GGA-PBE run on zinc-blende CdS in F-43m finished: polycrystalline shear modulus in the Voigt-Reuss-Hill approximation = 17.32 GPa, aggregate Young's modulus Y (VRH) = 46.94 GPa, elastic modulus C11 = 66.92 GPa, elastic modulus C12 = 47.42 GPa, elastic modulus C44 = 25.45 GPa; vs lab value: CdS (P63mc): Young's modulus 45 GPa; CdS (hexagonal, P63mc): shear modulus 15 GPa (polycrystal, 293 K)
MACE-MPA-0 (machine-learned potential) run on FePd6Au in P4/mmm finished: E_f = -0.08 eV per atom
HSE06 run on cesium tin(IV) iodide double perovskite, +2% axial strain in the [001] direction finished: computed minimum direct energy gap = 0.946 eV
GFN1-xTB (tight binding) run on WMo3S2Se6 in Cm (remark: doubtful: it relaxed to a cell whose proportions differ from the given one's by over 8%) finished: hole eff. mass (directional harmonic avg.) = 0.895 m0
PET-OMat-S (machine-learned potential) run on cubic gallium phosphide, -2% equibiaxial strain in (001) (remark: without LO-TO splitting) finished: maximum zone-center phonon frequency (no LO-TO splitting) = 357 cm⁻¹; vs lab value: unstrained GaP (zinc blende, F-43m): highest zone-centre phonon 367 cm⁻¹ (Raman spectroscopy)
MACE-MPA-0 (machine-learned potential) run on HfTi2NbN4 in Pmm2, at 4.5 GPa finished: volume = 10.3 A^3/atom
GGA-PBEsol run on chalcopyrite copper indium diselenide in I-42d, +0.8% equibiaxial strain in (100) finished: computed E_gap = 0.00 eV; vs lab value: unstrained CuInSe2 (chalcopyrite, I-42d): band gap 1.05 eV
PET-OMAD-S (machine-learned potential) run on HZO (HfZrO4) in P-4m2, -1.2% equibiaxial strain in (001) finished: volume = 10.8 A^3/atom